Computed values

We ran r²SCAN on trigonal BaSi2 (at a pressure of 2 GPa) and found that its lattice parameter a is 4.018 Å, its lattice constant c is 5.285 Å, its calculated density is 4.349 g/cm3, its mean NN distance is 2.699 Å, its shortest center-to-vertex distance in the Ba coordination polyhedron is 3.280 Å and its distance from Ba to its farthest first-shell neighbor is 3.280 Å. In experiments on BaSi2 (P-3m1) at ambient pressure, a = 4.047, c = 5.33 Å (experimental value quoted from Evers). In experiments on BaSi2 (high-pressure form, EuGe2 type, P-3m1), the density is 4.26 g/cm³.
When MgZnO2 [P4/mmm] (at 15 GPa) is calculated with r²SCAN, the lattice parameter a is 2.929 Å, the lattice constant c is 4.138 Å, the calculated density is 5.692 g/cm3, the mean NN distance is 2.069 Å, the shortest center-to-vertex distance in the Mg coordination polyhedron is 2.069 Å and the distance from Mg to its farthest first-shell neighbor is 2.071 Å.
When CaZnSi [I41md] is calculated with SevenNet-l3i5 (machine-learned potential) (remark: without LO-TO splitting), the highest Γ-point phonon frequency is 317 cm⁻¹.
We ran GGA-PBEsol on δ′-NbN and found that its ΔHf is -1.37 eV/atom. In the lab, NbN (phase not stated) shows a formation enthalpy of -56.2 kcal/mol (298 K).
We ran r²SCAN+D3(BJ)-ATM on Rh2GaB2 [I4/mmm] and found that its ΔHf is -0.38 eV/atom.
When BaMg2S3 [P-3m1] is calculated with r²SCAN, the directionally averaged hole effective mass (harmonic mean) is 0.508 m0.
When Zr6PtSi2 [P-62m] is calculated with rSCAN, the density of states N(E) averaged over approximately EF ± 0.2 eV is 0.952 states/eV per atom.
When ordered Mg0.5Cd0.5O [Pmmn] is calculated with LDA (remark: doubtful: it includes the strain energy of another functional's geometry), the ΔHf is -2.08 eV/atom.
We ran GGA-PBEsol on CaZn2O3 [P63mc] and found that its bulk modulus K is 112 GPa.
When RbCdYCl6 [P312] is calculated with GGA-PBEsol, the bulk modulus K is 15 GPa.
When Mg4ZnCd3Hg4 [P-43m] (on the lattice of Mg4ZnCd3In4) is calculated with GGA-PBEsol (remark: without LO-TO splitting), the highest Γ-point phonon frequency is 202 cm⁻¹.
When ordered Lu3Al0.5Ga0.5N [Fm-3m] is calculated with LDA, the density of states N(E) averaged over approximately EF ± 0.2 eV is 0.367 states/eV per atom.
When AuCuIn4 [P4/mmm] is calculated with r²SCAN+SOC, the density of states N(E) averaged over approximately EF ± 0.2 eV is 0.327 states/eV per atom.
We ran HSE on La2IrNi2 [Immm] and found that its density of states N(E) averaged over approximately EF ± 0.2 eV is 0.475 states/eV per atom.
We ran LDA on SnTiTe4 [P2/m] (at 1.5 GPa) and found that its density of states N(E) averaged over approximately EF ± 0.2 eV is 0.553 states/eV per atom.
We ran PET-OMAD-S (machine-learned potential) on ordered Hf1.5Zr0.5TaN3 [C2] (remark: doubtful: the cell and its end members may not have kept one structure) and found that its ΔH_mix relative to Hf2TaN3 (Immm) and Zr2TaN3 (Immm) is -3.562 meV per atom.